First-principles data

[SevenNet-0 (machine-learned potential)] CaLaSeS in No. 99 (remark: without LO-TO splitting): ω_max(Γ) = 251 1/cm
[DFT (r2SCAN)] PbSrTi2O6 in No. 123: cell parameter a = 3.925 Å, lattice parameter c = 7.858 Å, density ρ = 6.673 g cm⁻³, nearest-neighbor distance averaged over all atoms = 2.121 Å, distance from oxygen to the closest atom in its first coordination shell = 1.952 Å, maximum first-shell O–neighbour separation r_max = 1.977 Å
[DFT (r2SCAN)] Zr3Pt3Al2Ga in No. 38 (remark: doubtful: it relaxed to a cell whose proportions differ from the given one's by over 8%): R(589 nm) = 52.75 %, RI at 589 nm = 3.578, k at 589 nm = 3.055, RI at 193 nm = 1.751, k at 193 nm = 2.114
[PET-OMat-S (machine-learned potential)] Nb2MnIr2NiAl2 in No. 115: shear modulus (VRH average) = 50.55 GPa, Young's modulus (Voigt–Reuss–Hill average) = 140.1 GPa, stiffness matrix element C11 = 290.3 GPa, stiffness matrix element C12 = 134.6 GPa, stiffness matrix element C13 = 189.1 GPa, stiffness matrix element C33 = 240.2 GPa
[SevenNet-l3i5 (machine-learned potential)] PuNTe in No. 129, +2% biaxial strain in the (001) plane: average volume per atom = 19.2 Å³/atom
[DFT (PBEsol)] Ti6C5O in C2/m: density of states within about 0.4 eV of the Fermi energy = 0.274 states/eV per atom
[PET-MAD-S 1.6 (machine-learned potential)] Mg7Bi2 in No. 162: shear modulus (VRH average) = 16.25 GPa, Young's modulus (Voigt–Reuss–Hill average) = 43.36 GPa, stiffness matrix element C11 = 65.33 GPa, stiffness matrix element C12 = 36.69 GPa, stiffness matrix element C13 = 29.47 GPa, stiffness matrix element C33 = 70.77 GPa
[MACE-MPA-0 (machine-learned potential)] CoNi3Ag2 in No. 156: E_f = 0.19 eV per atom
[HLE17] HfS3 in No. 63, +2% biaxial strain in the (010) plane: computed E_gap = 1.58 eV [experiment: unstrained HfS3 (monoclinic P2_1/m, P21/m): band gap = 2.45 eV (single crystal, UV-VIS absorption)]
[DFT (LDA)] CdAs2 in No. 98, +1% biaxial strain in the (110) plane: strain energy per atom = 1.650 meV atom⁻¹, avg. in-plane stress (+ = tension) = 1.118 GPa
[DFT (LDA)] LaRuMnSi2 in No. 119 (remark: doubtful): E_f = -0.68 eV per atom
[optB86b-vdW+SOC] MnRh2Sb in No. 139: density of states within about 0.2 eV of the Fermi energy = 0.363 states/eV per atom, maximum local spin moment = 3.557 μB, magnitude of the largest atomic orbital magnetic moment = 0.037 μB
[rSCAN] Hg2ZnSe3 in No. 164 (remark: doubtful: it includes the strain energy of another functional's geometry): E_f = -0.26 eV per atom
[hybrid DFT (HSE06)] CaLa2Ag6 in No. 191, -0.8% uniaxial strain along [11-20]: density of states within about 0.2 eV of the Fermi energy = 0.620 states/eV per atom, strain energy per atom = 0.046 meV atom⁻¹, uniaxial tensile stress (negative in compression) = -0.178 GPa
[DFT (PBEsol)] MgAgCl3 in P21/m: E_f = -1.30 eV per atom
[DFT (PBEsol)] FeCo2Ga in P4/mmm: average volume per atom = 11.2 Å³/atom [experiment: FeCo2Ga (Fm-3m): volume = 11.80 Å³/atom (diffraction)]
[r2SCAN+D3(BJ)] LiYBr4 in No. 10, +1% uniaxial strain along [010]: average volume per atom = 29.2 Å³/atom
[DFT (PBEsol)] ZrCo2Al in Fm-3m: cell parameter a = 5.996 Å, density ρ = 7.276 g cm⁻³, nearest-neighbor distance averaged over all atoms = 2.596 Å [experiment: a = 6.082 Å (298 K)]
[MS2] ordered AgAl0.5Ga0.5Te2 in No. 82 (remark: doubtful: it includes the strain energy of another functional's geometry): E_f = -0.30 eV per atom
[hybrid DFT (HSE06)] Co2AlSn2 in P-3m1, +1% biaxial strain in the (10-10) plane: density of states within about 0.2 eV of the Fermi energy = 0.247 states/eV per atom, strain energy per atom = 2.494 meV atom⁻¹, avg. in-plane stress (+ = tension) = 2.527 GPa
[DFT (PBEsol)] Ti2TaCu6 in No. 191, at 4.5 GPa: density of states within about 0.2 eV of the Fermi energy = 0.478 states/eV per atom
[DFT (PBEsol)] Fe2Mn in No. 12, +1.5% uniaxial strain along [010]: magnetization M = 0.00 μ_B/atom
[r2SCAN+rVV10] CrTiCl5 in No. 71: density of states within about 0.2 eV of the Fermi energy = 0.438 states/eV per atom, spin polarisation of the electronic states near the Fermi level = 100 %, maximum local spin moment = 3.645 μB
[DFT (PBEsol)] MoCrW in P-4m2, on the lattice of TaCrW: density of states within about 0.4 eV of the Fermi energy = 1.278 states/eV per atom
[r2SCAN+D3(BJ)] MoReS4 in No. 11, at 8 GPa: average volume per atom = 16.2 Å³/atom
[DFT (r2SCAN)] Ta5W4Co in No. 123: density of states within about 0.2 eV of the Fermi energy = 0.626 states/eV per atom
[mBEEF] ordered Ti1.5Hf1.5V in No. 71, at 4 GPa: computed E_gap = 0.00 eV
[DFT (LDA)] Hf2Sn2C3O in No. 166, at 15 GPa: density of states within about 0.2 eV of the Fermi energy = 0.318 states/eV per atom
[r2SCAN+D3(BJ)] ordered Ba0.5Sr0.5Bi2O4 in No. 8: E_f = -1.90 eV per atom
[r2SCAN0] Ba2PbUO6 in No. 225: computed Eg^dir = 3.548 eV
[DFT (PBEsol)] Ga2SeTe2 in No. 44, +1.5% uniaxial strain along [100] (remark: doubtful): effective mass of electrons = 0.11 m_0
[SOGGA11] SnPt2S2Se4 in No. 156 (remark: doubtful: it includes the strain energy of another functional's geometry): E_f = -0.21 eV per atom